Formula; Symmetry; System; Method; Result; measured
HgV2P4O14; P-1, No. 2; biaxial ε∥ = -2%, (010) plane; DFT-r2SCAN; volume per atom 11.9 Å³/atom; unstrained HgV2P4O14 (P-1): volume 12.29 Å³/atom (diffraction)
Ba2ZrSnO6; P4/mmm, No. 123; uniaxial strain ∥ [100]: +1%, transverse dimensions constant; rigid-ion Morse (force field); "strain energy 1.411 meV per atom; uniaxial stress (tension positive) 3.064 GPa"; -